Calculated properties

r2SCAN+rVV10 run on LaCuGa₂ (space group Cmcm, #63), without spin polarization finished: density = 7.34 g/cc, energy of cohesion = 4.12 eV/atom, total DOS at the Fermi energy = 0.292 per eV per atom
r2SCAN run on NaMn7O12 (space group Im-3) finished: calculated bandgap = 0.00 eV
r2SCAN run on BaBe₂TiO₅ (space group R3m, #160) finished: volume per atom = 10.7 Å^3/atom
r2SCAN+rVV10 run on RbLaGeS4 (space group P21) finished: net magnetic moment μ = 0.00 μB per atom
r2SCAN+U+rVV10 run on FeO(OH)·H₂O (space group P2₁, #4) finished: maximum magnetic moment on an individual atom = 3.93 μ_B, spontaneous magnetization = 0.00 T, lowest energy among non-FM spin configurations, referenced to FM = -145 meV per magnetic atom
r2SCAN run on FeScO₂(OH)₂ (space group Fdd2, #43) finished: density = 3.90 g/cc, decomposition energy (negative if stable) = 47 meV atom⁻¹, energy of cohesion = 5.18 eV/atom
r2SCAN+rVV10 run on antimony trisulfide (Sb₂S₃) (space group Cm, #8) finished: volume per atom = 28.3 Å^3/atom [experimental value: Sb2S3 (Pnma): volume = 24.38 Å³/atom (293 K, diffraction)]
PBE run on HfCoGa (space group Pnma, #62) finished: density = 11.01 g/cc, decomposition energy (negative if stable) = 29 meV atom⁻¹, energy of cohesion = 5.20 eV/atom, total DOS at the Fermi energy = 0.68 per eV per atom
r2SCAN run on Gd₂AgAu₂ (space group Immm, #71) finished: incompressibility = 89 GPa
r2SCAN run on CoCr₃S₆ (space group R-3, #148) finished: density = 4.13 g/cc, decomposition energy (negative if stable) = 54 meV atom⁻¹, energy of cohesion = 4.16 eV/atom
r2SCAN run on CdVO₃ (space group Pnma, #62) finished: incompressibility = 94 GPa
PBE run on B2 nitinol (space group Pm-3m, #221) finished: density = 6.48 g/cc, decomposition energy (negative if stable) = 48 meV atom⁻¹, energy of cohesion = 5.38 eV/atom, total DOS at the Fermi energy = 1.40 per eV per atom [experimental value: density = 6.45 g/cm³ (austenite)]
HSE06 run on Ga5As3Te3 (space group Pmm2) finished: calculated min. direct gap = 0.43 eV
r2SCAN run on Ba₁₂Ni₂Sn₃ (space group I4/mmm, #139) finished: net magnetic moment μ = 0.00 μB per atom
r2SCAN run on LaMnGa₃ (space group P4/nmm, #129) finished: volume per atom = 20.2 Å^3/atom
HSE06 run on BaBeI₄ (space group P4/nbm, #125) finished: calculated min. direct gap = 4.24 eV
PBEsol+DMFT at 1200 K with a fixed double counting run on MnCoPtAl (space group F-43m, #216), double counting: fixed, kelvin: 1200 finished: magnetic-ion share of the DMFT DOS at the gap edge where that share is smaller (0 if gapless or if a wide band sets the gap) = 0.0 %
r2SCAN+U run on CsCoCrF6 (space group Imma) finished: maximum magnetic moment on an individual atom = 2.63 μ_B, spontaneous magnetization = 0.00 T, lowest energy among non-FM spin configurations, referenced to FM = -6 meV per magnetic atom
G0W0@HSE06 run on Cs₂LiYBi₂ (space group P-4m2, #115), start: HSE06 finished: lowest direct HSE06+G0W0 bandgap = 2.33 eV, difference between the lowest direct and fundamental band gaps (E_dir − E_g) from G₀W₀ on top of HSE06 = 0.08 eV
r2SCAN run on gadolinium cuprate (Gd₂CuO₄) (space group P2₁/c, #14) finished: volume per atom = 12.9 Å^3/atom [experimental value: Gd2CuO4 (I4/mmm): volume = 12.85 Å³/atom (diffraction)]
r2SCAN+U run on 3R-AgNiO2 (space group R-3m) finished: maximum magnetic moment on an individual atom = 1.26 μ_B, spontaneous magnetization = 0.25 T, magnitude of the spin polarization at the Fermi level = 100 %, lowest energy among non-FM spin configurations, referenced to FM = 21 meV per magnetic atom [experimental value: AgNiO2 (2H hexagonal, charge-ordered sqrt3 x sqrt3 cell, P6322): ordered moment = 1.522 μB (for Ni, 4 K, neutron powder diffraction)]
r2SCAN run on LaZn₂Ga₂ (space group I4/mmm, #139) finished: density = 6.98 g/cc, decomposition energy (negative if stable) = -25 meV atom⁻¹, energy of cohesion = 3.10 eV/atom, total DOS at the Fermi energy = 0.26 per eV per atom
r2SCANh run on LaCu₃Ga₄O₁₂ (space group C2/m, #12) finished: energy gap at the r²SCANh level = 2.02 eV
r2SCAN run on ordered Na₀.₅Li₁.₅PtBi (space group R3m, #160) finished: density = 9.77 g/cc, energy of cohesion = 3.20 eV/atom, total DOS at the Fermi energy = 0.312 per eV per atom
HSE06 run on LiCu₃HfS₄ (space group P-43m, #215) finished: calculated bandgap = 3.06 eV
r2SCAN+rVV10 run on bromine monochloride (BrCl) (space group C2/m, #12) finished: density = 2.91 g/cc, decomposition energy (negative if stable) = 142 meV atom⁻¹, energy of cohesion = 1.39 eV/atom
r2SCAN run on cesium perchlorate (CsClO₄) (space group P-3m1, #164) finished: net magnetic moment μ = 0.00 μB per atom
r2SCAN run on ZrCu (space group P4/nmm) finished: net magnetic moment μ = 0.00 μB per atom
PBE run on MnFePt₂ (space group Pmmm, #47) finished: volume per atom = 14.3 Å^3/atom
HSE06 run on chalcostibite CuSbS2 (space group Pnma) finished: volume per atom = 21.1 Å^3/atom [experimental value: volume = 20.70 Å³/atom (diffraction)]
r2SCAN run on GdCdZn (space group P6₃/mmc, #194) finished: density = 8.24 g/cc, energy of cohesion = 2.54 eV/atom, total DOS at the Fermi energy = 0.644 per eV per atom
PBE run on Y₂MgGe₂ (space group P4/mbm, #127) finished: net magnetic moment μ = 0.00 μB per atom